First-principles data

With vdW-DF, we obtain for Hf₂ZrGa₃Al₆ (#69) (under biaxial strain of +1.6% in the (001) plane) a volume of 18.8 Å³/atom.
Calculations on K2ScCl5 (P4/mmm) with DFT-PBEsol (remark: without LO-TO splitting) yield a top optical phonon of 343 cm-1.
With DFT-r2SCAN, we obtain for ZrNi2Cu (I4/mmm) a resistivity times mean free path, ρλ (in the basal plane) of 13.38 10⁻¹⁶ Ω m² and a resistivity times mean free path, ρλ (along c) of 12.80 10⁻¹⁶ Ω m².
With DFT-PBEsol, we obtain for Ba₅SrO₂S₄ (#12) a mean electronic relative permittivity of 4.937 and a long-wavelength refractive index (mean over directions) of 2.222.
Calculations on TaAu (#129) with TM yield a volume of 17.3 Å³/atom.
With EAM (force field), we obtain for Au₂Al₃ (#164) a lowest optical phonon at the zone centre (negative if imaginary) of 63.63 cm⁻¹.
Calculations on Sr₂Pd₃In (#166) (keeping the Ca₂Pd₃In lattice) with HSEsol yield a density of states within about 0.2 eV of the Fermi level of 0.335 states/eV per atom.
With DFT-r2SCAN, we obtain for Ca₂PtZn (#38) an electron-phonon coupling constant λ of 0.261 and an electrons' mean free path at 300 K of 10.48 nm.
With PET-OMAD-S (machine-learned potential), we obtain for ScRhCuAl (F-43m) a shear modulus (Hill average) of 43.27 GPa, a Young's modulus (Hill average) of 117.4 GPa, an elastic constant C11 of 169.8 GPa, an elastic constant C12 of 119.0 GPa, an elastic constant C44 of 61.81 GPa and a Poisson's ratio (Hill average) of 0.356.
Calculations on ScY2AlN4 (P2/m) with PET-OMAD-S (machine-learned potential) yield a bulk modulus of 179 GPa.
Calculations on AlGaS2Te (Cc) with MS1 yield an energy of mixing from Ga2S2Te and Al2S2Te in the I41md structure of -1.278 meV/atom.
Calculations on CuC2N2S2 (C2/m) with DFT (LDA) yield a net moment of 0.00 μB/atom.
With DFT-PBEsol, we obtain for Ga3Al2N3P2 (R3m) (on the lattice of Ga3Al2N3As2) a lowest optical phonon at the zone centre (negative if imaginary) of 65.20 cm⁻¹.
Measurements on unstrained Ag2ZnSiS4 (Pc) find an optical gap of 3.28 eV (at an unstated temperature, by diffuse reflectance spectroscopy). With DFT-HSE06, we obtain for Ag₂ZnSiS₄ (#7) (under biaxial strain of +1.5% in the (010) plane) a theoretical smallest direct gap of 2.956 eV, an energy relative to the unstrained cell of 2.863 meV/atom and a mean in-plane stress, positive in tension of 1.429 GPa.
Calculations on Ti4ZnInO2 (P-6m2) (+2.4% biaxial strain in the (10-10) plane) with HISS yield a volume of 13.8 Å³/atom.
With DFT-PBEsol, we obtain for TaWRu (#38) (remark: without LO-TO splitting) a top optical phonon of 224 cm-1.
Calculations on AlN (#136) (-1.5% axial strain in the [110] direction) with PET-MAD-S 1.6 (machine-learned potential) yield an energy relative to the unstrained cell of 2.309 meV/atom and a uniaxial stress, positive in tension of -4.515 GPa.
With DFT-r2SCAN, we obtain for Cu2CdSnSeTe3 (Cm) (+3% uniaxial strain along [010]) a volume of 29.1 Å³/atom.
Calculations on HgInPTe (#160) (under biaxial strain of +1.5% in the (101̄0) plane) with PET-MAD-S 1.6 (machine-learned potential) yield an energy relative to the unstrained cell of 4.102 meV/atom and a mean in-plane stress, positive in tension of 1.407 GPa.
With GW (G₀W₀@HSE06), we obtain for tI16-B₂CO a theoretical smallest direct gap of 5.658 eV.
Calculations on wurtzite GeC (#186) with PBEsol+SOC (remark: doubtful: it includes the strain energy of another functional's geometry) yield an energy relative to the R3m structure of 2.66 meV/atom.
With DFT-PBEsol, we obtain for Ag₃SeF (#146) an elastic constant C13 of 36.18 GPa, an elastic constant C33 of 51.32 GPa, an elastic constant C44 of 14.16 GPa, a Poisson's ratio (Hill average) of 0.379, a longitudinal speed of sound in a polycrystal of 3.070 km/s and a transverse speed of sound in a polycrystal of 1.356 km/s.
With EAM (force field), we obtain for Ta₂NiAl₃ (#194) (remark: doubtful: it relaxed to a cell whose proportions differ from the given one's by over 8%) a lowest optical phonon at the zone centre (negative if imaginary) of -63.48 cm⁻¹.
Calculations on VTe2 (P-6m2) (-1% biaxial strain in the (0001) plane) with DFT-HSE06 yield a theoretical band gap of 0.66 eV.